Simulation summary

With r2SCAN, we obtain for Ag3SiTe4 [I-42m] a volume of 31 Å³/atom.

Calculations on orthorhombic RbAg3Ge2 [Pmmn] with r2SCAN yield a volume of 25 Å³/atom.

Calculations on orthorhombic FeNiCuGe2 [Pmma] with r2SCAN yield a volume of 13 Å³/atom.

Calculations on monoclinic Hf15RuGe16 [Cm] with r2SCAN yield a volume of 18 Å³/atom.

With r2SCAN, we obtain for cubic ErCu4Ag [F-43m] a volume of 15 Å³/atom.

With r2SCAN, we obtain for tetragonal Hf3Sn [I4/mmm] a volume of 22 Å³/atom.

Calculations on triclinic BaSrPrNbO6 [P-1] with r²SCAN+rVV10 yield a volume of 15 Å³/atom.

Calculations on triclinic Y15VSe16S16 [P1] with r2SCAN yield a volume of 24 Å³/atom.

Calculations on hexagonal Hf3Ti7Ga3Sb3 [P-62m] with r2SCAN yield a volume of 18 Å³/atom.

With r2SCAN, we obtain for triclinic In8Al16O35(CO) [P1] a volume of 10 Å³/atom.

Calculations on orthorhombic Si2S [Cmcm] with r²SCAN+D4 yield a volume of 21 Å³/atom.

With r²SCANh, we obtain for monoclinic ordered Ba0.9375Sr0.0625Zr0.75Ti0.25O3 [Cm] a volume of 14 Å³/atom.

With rev-vdW-DF2, we obtain for cubic tetrafluorosilane [I-43m] a volume of 16 Å³/atom. Experiment gives SiF4 (I-43m) a volume of 15.83 Å³/atom (diffraction).

With r2SCAN, we obtain for orthorhombic Sr3Au3Al2 [Cmcm] a volume of 26 Å³/atom.

With r2SCAN, we obtain for tetragonal Hf3P [I-4] a volume of 19 Å³/atom.

With HSE06, we obtain for monoclinic ordered CuAlTe1.5Se0.5 [C2] a volume of 26 Å³/atom.

With r2SCAN, we obtain for orthorhombic SrNiGe [Pnma] a volume of 23 Å³/atom. As measured, SrNiGe (Pnma) has a volume of 22.71 Å³/atom (293 K, diffraction).

With r2SCAN, we obtain for cubic La32N31S [Pm-3m] a volume of 19 Å³/atom.

With HSE06, we obtain for rhombohedral Ca3MoO6 [R-3] a volume of 14 Å³/atom.

With r2SCAN, we obtain for Mg3Ir5Si2 [P4/mbm] a volume of 15 Å³/atom.

With r²SCAN+rVV10, we obtain for tetragonal Rh4Ge5 [P-4c2] a volume of 16 Å³/atom.

With HSE06, we obtain for BeB2C2 [Pmmn] a volume of 8 Å³/atom.

With rev-vdW-DF2, we obtain for hexagonal Ni2AsTe2 [P63/mmc] a volume of 19 Å³/atom.

Calculations on CsHg2Br5 [P21/m] (no spin) with r²SCAN+rVV10 yield a volume of 34 Å³/atom. Experimentally, CsHg2Br5 (P21/m) has a volume of 35.19 Å³/atom (diffraction).

Calculations on NdMnIrSi2 [I-4m2] with r2SCAN yield a volume of 17 Å³/atom.

With r²SCAN+rVV10, we obtain for Sc3SeS3 [I4132] a volume of 21 Å³/atom.

With revTPSS, we obtain for tetragonal Fe5SiB2 [I4/mcm] a volume of 9 Å³/atom.

Calculations on C11b Zr2Pd with PBEsol yield a volume of 19 Å³/atom. In the lab, it shows a volume of 19.87 Å³/atom (diffraction).

Calculations on Nb5Si3 [I4/mcm] with PBEsol yield a volume of 16 Å³/atom. As measured, it has a volume of 16.03 Å³/atom (diffraction).

Calculations on InGaTe3 [Cc] with r2SCAN yield a volume of 35 Å³/atom.

With r2SCAN, we obtain for orthorhombic HfNb2Tc [Immm] a volume of 18 Å³/atom.

With PBEsol, we obtain for tetragonal MgAl2GeN4 [I-42m] a volume of 11 Å³/atom.